Simulation summary

- rock-salt CaTe: HSE06, corrected for spin-orbit coupling ΔEf -1.84 eV per atom [experimental value: formation enthalpy -263.6 kJ/mol (B1, 298.15 K)]
- L12 FePt3 (Pm-3m, No. 221): HSE06+D3 ΔEf -0.41 eV per atom [experimental value: formation enthalpy -82.6 kJ/mol (give or take 0.024)]
- orthorhombic Cl4CuRb2 (Cmce, No. 64): HSEsol elastic stiffness c33 28.4 GPa, elastic stiffness c44 14.5 GPa, elastic stiffness c66 5.7 GPa
- orthorhombic N5Ta3: revPBE (remark: the highest of several in any direction) longitudinal-optical (LO) phonon frequency at the Brillouin zone center 907 cm-1
- dolomite CaMg(CO3)2 (R-3): revTPSS ΔEf -2.15 eV per atom [experimental value: formation enthalpy -2324.5 kJ/mol (dolomite, 298 K, calorimetry)]
- cubic Laves phase HoIr2: HSE06+D3 cell volume per atom 16.9 Å3/atom [experimental value: volume 17.51 Å³/atom (diffraction)]
- 1T-TiS2 (P-3m1): B3LYP (remark: it relaxed far from the starting structure) calculated lowest direct bandgap 1.51 eV
- zircon-type LuO4P: SCAN a-axis lattice constant 6.783 Å, length of lattice vector c 5.941 Å [experimental value: a = 6.79, c = 5.956 Å (298 K, diffraction)]